{"formula": "Cr3Si-type Nb3Pt", "case": "lead incorporated on the niobium sublattice, site fraction 1/24", "xc": "optB88-vdW", "substitution energy [eV]": 1.75}
{"formula": "Ir2Pd2CoNi3Si4", "sg": "Fmm2", "xc": "DFT (r2SCAN)", "D(E) averaged from about 0.4 eV below to about 0.4 eV above EF [states/eV per atom]": 0.489, "polycrystalline shear modulus in the Voigt-Reuss-Hill approximation [GPa]": 76.40, "polycrystalline Young's modulus (Hill) [GPa]": 206.6, "alloy formation enthalpy from the P4mm parent compounds IrPdNi2Si2 and IrPdCo2Si2 [meV/atom]": 2.484, "ν_VRH": 0.352, "polycrystalline longitudinal sound velocity [km/s]": 5.618}
{"formula": "KZn4P3", "sg": "R-3m", "case": "sulfur incorporated on the phosphorus sublattice (6-fold site), site fraction 1/12", "xc": "DFT (LDA)", "remark": "doubtful: it includes the strain energy of another functional's geometry", "substitution energy [eV]": -0.44}
{"formula": "ordered Mg0.5Zn0.5O", "sg": "Pmc21", "xc": "HSE06@PBE", "theoretical min. direct gap [eV]": 3.892, "expt.": "Mg0.5Zn0.5O (alloy, P63mc): band gap = 4.5 eV (film)"}